Simulation summary

Within LDA, TiZnGa₂ [P4/mmm, tetragonal] is found to have a calculated VBM–CBM gap of 0.00 eV.
ZrRuBr₆ [P31m, trigonal] was studied in rVV10 (remark: doubtful), where its hole effective mass (harmonic mean over directions) equals 6.802 mₑ.
Within r²SCAN, MnCoP₄ [P2/m, monoclinic] is found to have an E_f of -0.46 eV/atom.
K₂YO₆I [Fm-3m, cubic] (biaxial ε∥ = +1%, (001) plane) was studied in r²SCAN+rVV10, where its E_strained − E_unstrained equals 2.216 meV atom⁻¹ and its direction-averaged in-plane stress σip (positive for tension) equals 3.052 GPa.
indium disilicate (In₂Si₂O₇) [C2/m, monoclinic] was studied in GGA-PBEsol, where its E_f equals -2.35 eV/atom.
Within PET-OMAD-S (machine-learned potential), Ir₂Au₅ [C2/m, monoclinic] is found to have a lowest optical phonon frequency at Γ (imaginary shown as negative) of 61.91 1/cm.
Within LDA, Sc₃GaO [Pm-3m, cubic] is found to have an incompressibility of 124 GPa.
Ba₂Ag₂SeTeH₂ [P4mm, tetragonal] was studied in HSE, where its calculated lowest direct bandgap equals 2.361 eV.
Cs₂ZrBr₅I [I4mm, tetragonal] was studied in PET-MAD-S 1.6 (machine-learned potential) (remark: without LO-TO splitting), where its maximum zone-center phonon frequency (no LO-TO splitting) equals 224 1/cm.
GaAl3N4 [I-42m] was studied in GGA-PBEsol (remark: without LO-TO splitting), where its maximum zone-center phonon frequency (no LO-TO splitting) equals 711 1/cm.
Within WC, CdO [Pm-3m] is found to have a V/N of 11.9 Å³ per atom. In experiments on CdO (Fm-3m), the volume is 12.94 Å³/atom (diffraction).
hafnium indium carbide (Hf₂InC) [R3m, rhombohedral] was studied in vdW-DF-cx, where its calculated VBM–CBM gap equals 0.00 eV. As measured, Hf2InC (211 MAX phase, P63/mmc) has a band gap of 0 eV (a metal, no gap).
dicobalt nitride (Co₂N) [Pnnm, orthorhombic] (+2.4% biaxial (001) strain at constant perpendicular cell length) was studied in GGA-PBEsol, where its lowest optical phonon frequency at Γ (imaginary shown as negative) equals 92.05 1/cm.
Within PET-MAD-S 1.6 (machine-learned potential), L12 NbIr₃ (+2% [110] uniaxial strain) is found to have a V/N of 15.0 Å³ per atom. In the lab, unstrained NbIr3 (Pm-3m) shows a volume of 14.75 Å³/atom (diffraction).
Within mBEEF, PdNiSn4 [P4/mmm] (on the lattice of PdAuSn4) is found to have an electronic density of states near the Fermi level (within about 0.2 eV) of 0.466 states/eV per atom.
Within MS-PBEl, Ti₂NiAl₃ [P3m1, trigonal] is found to have an electronic density of states near the Fermi level (within about 0.2 eV) of 0.664 states/eV per atom.
SrCaCdGa [F-43m, cubic] was studied in HSE, where its elastic stiffness c44 equals 29.45 GPa, its Poisson's ratio from the Hill-averaged bulk and shear moduli equals 0.246, its isotropic aggregate VP equals 3.606 km/s, its shear sound speed (polycrystalline) equals 2.093 km/s and its Debye temperature from elastic wave velocities equals 224.8 K.
Within r²SCAN, Sr4IrAu [P4/mmm] (remark: doubtful) is found to have a basal-plane ρe-ph at 300 K of 30.28 micro-ohm cm, a phonon-limited resistivity along the c axis at 300 K of 34.65 micro-ohm cm, an electron-phonon coupling constant λ of 0.073 and an electron mean free path λ (300 K) of 34.66 nm.
Within PET-OMat-S (machine-learned potential), ordered HgS₀.₄Se₀.₆ [I-4m2, tetragonal] is found to have a lowest optical phonon frequency at Γ (imaginary shown as negative) of 20.97 1/cm.
Y2ZrO5 [Cmcm] was studied in SevenNet-0 (machine-learned potential), where its V/N equals 14.5 Å³ per atom.
ScGa2Al2N5 [R3m] (+1% biaxial strain in the (0001) plane) was studied in evGW0@r²SCAN, where its calculated VBM–CBM gap equals 3.90 eV.
Within rVV10, BiAlSb2S6 [R3m] is found to have a lowest optical phonon frequency at Γ (imaginary shown as negative) of 12.38 1/cm.
Within BEEF-vdW, orthorhombic GeS [Pnma] (+3% shear strain between [010] and [100]) is found to have a lowest optical phonon frequency at Γ (imaginary shown as negative) of 33.18 1/cm.
Within DD-r²SCANH, aluminum(II) oxide (AlO) [Immm, orthorhombic] is found to have a calculated VBM–CBM gap of 3.53 eV.